Computed values

PBE predicts that double perovskite Ba2ScSbO6 has an average volume per atom of 14 Å³ per atom.
r2SCAN gives Sc4MgCo6Ge6 [Im-3m] an average volume per atom of 15 Å³ per atom.
r2SCAN gives La2AgSBr5 [Pm] an average volume per atom of 28 Å³ per atom.
r2SCAN+rVV10 gives Rb2Se2S [Cmc21] an average volume per atom of 32 Å³ per atom.
r2SCAN+D4 gives Mo2PoO8 [P-3m1] an average volume per atom of 15 Å³ per atom.
r2SCAN+rVV10 predicts that InHfCl4F [C2/m] has an average volume per atom of 25 Å³ per atom.
r2SCAN predicts that CuGaCl4 [P-42c] has an average volume per atom of 25 Å³ per atom. In the lab, it shows a volume of 24.90 Å³/atom (288 K, diffraction).
r2SCAN+rVV10 gives Cs3Cu2Zn2Te7 [C2/m] an average volume per atom of 33 Å³ per atom.
r2SCAN predicts that Co2FeO6 [C2/m] has an average volume per atom of 9 Å³ per atom.
PBE predicts that YbAg3 [I4/mmm] has an average volume per atom of 21 Å³ per atom.
r2SCAN+rVV10 predicts that CsZnSb [P-6m2] has an average volume per atom of 36 Å³ per atom.
r2SCAN predicts that Rh4AgIn24Sn4 [P4/m] has an average volume per atom of 24 Å³ per atom.
r2SCAN gives La3GeN [Pnma] an average volume per atom of 26 Å³ per atom.
r2SCAN+rVV10 gives RbPd4S2 [Cmmm] an average volume per atom of 19 Å³ per atom.
r2SCAN predicts that LaSiI [P-3m1] has an average volume per atom of 32 Å³ per atom.
r2SCAN predicts that Li2ZnSiO4 [Pmn21] has an average volume per atom of 10 Å³ per atom.
HSE06 predicts that BaPb2HfO6 [R3] has an average volume per atom of 15 Å³ per atom.
B3LYP gives Chevrel-phase Li2Mo3S4 an average volume per atom of 17 Å³ per atom.
r2SCAN predicts that Y4AsSe3 [I4/mmm] has an average volume per atom of 24 Å³ per atom.
r2SCAN+rVV10 predicts that ZrSn6F16 [C2/c] has an average volume per atom of 17 Å³ per atom.
r2SCAN+rVV10 gives Si2N2IBr [C2] an average volume per atom of 20 Å³ per atom.
PBEsol gives Sc2GaO3(BO3) [C2/m] an average volume per atom of 11 Å³ per atom.
r2SCAN predicts that La2RuCuH2 [R3m] has an average volume per atom of 18 Å³ per atom.
r2SCAN predicts that Zn2SbN3 [Imm2] has an average volume per atom of 13 Å³ per atom.
vdW-DF-cx gives Bi4Re2O13 [P21] an average volume per atom of 16 Å³ per atom.
r2SCAN predicts that YRh3Zn2 [Cmmm] has an average volume per atom of 16 Å³ per atom.
r2SCAN gives K6MgO4 [P63mc] an average volume per atom of 18 Å³ per atom.
PBEsol predicts that ScMgP8 [P-1] has an average volume per atom of 19 Å³ per atom.
r2SCAN gives RbLaTa2O7 [P4/mmm] an average volume per atom of 15 Å³ per atom.
PBEsol gives Li2MgGeO4 [C2/m] an average volume per atom of 9 Å³ per atom.
HSE06+D3 predicts that PbHgS2 [C2] has an average volume per atom of 24 Å³ per atom.
PBEsol predicts that LiBCl4 [I-4] has an average volume per atom of 23 Å³ per atom.